Within MACE-MPA-0 (machine-learned potential), the (100) surface of Mo₂W₂Nb (space group #12) (film 13.1 angstroms in thickness) is found to have a surface energy per unit area of 3.73 J/m².

Within DFT (PBEsol), a neutral missing Si atom (next to 1 Mo, 3 Nb, 5 Si and 1 W) in MoWNbSi₆ (space group #42) (pure-element reservoirs, 27-atom supercell) is found to have an E_f of 3.26 eV.

The (10-10) surface of PdTe₂ (palladium ditelluride) (space group #164) (film 17.6 angstroms in thickness) was studied in DFT (PBEsol) (remark: doubtful: it includes the strain energy of another functional's geometry), where its surface energy per unit area equals 0.64 J/m².

A sheet of Cu3SnO4 was studied in DFT (PBEsol), where its D(E) averaged from about 0.4 eV below to about 0.4 eV above EF equals 0.440 states/eV per atom.

A slab cut parallel to the (010) plane of Si₂N₂O (disilicon dinitride oxide) (about 8 Å thick, with antimony in place of the outermost nitrogen) was studied in DFT (PBEsol), where its electron affinity (EA) equals 2.83 eV.

The (010) surface of ordered Mg₀.₅Zn₀.₅O (space group #59) (film 4.2 angstroms in thickness) was studied in DFT (PBEsol), where its nearest-neighbor distance averaged over all atoms equals 2.107 Å, its z_max − z_min of the slab's atomic positions equals 2.246 Å and its shortest interatomic distance d_min equals 2.091 Å.

Within DFT (PBEsol), the (110) surface of zincblende zinc selenide (film 12.0 angstroms in thickness) is found to have an electron affinity (EA) of 3.96 eV. As measured, the (110) surface of ZnSe (F-43m) has an electron affinity of 4.12 eV ((110) face, photoemission ionisation energy minus band gap).

Within MS2, a two-dimensional structure of GeCrTe₃ is found to have a maximum local spin moment of 2.811 Bohr magnetons.

Within DFT (PBEsol), NiFeGe₂ (space group #31) is found to have a formation energy from the elements of -0.25 eV atom⁻¹.

Within r2SCAN meta-GGA, the (10-11) surface of Fe2O3 (space group R-3c) (5.8 Å film) (remark: doubtful: it includes the strain energy of another functional's geometry) is found to have a surface energy per unit area of 1.06 J/m². When Fe2O3 (haematite, R-3c) is measured, the mean surface energy is 1.357 J/m² (surface free energy in vacuo).

The (110) surface of ordered AlP₀.₅As₀.₅ (space group #31) (film 3.4 angstroms in thickness) was studied in r2SCAN meta-GGA, where its calculated energy gap equals 3.04 eV.

Within MACE-MPA-0 (machine-learned potential), ordered Si₀.₅Ge₀.₅O₂ (space group #20) is found to have a V/N of 15.7 Å³ per atom.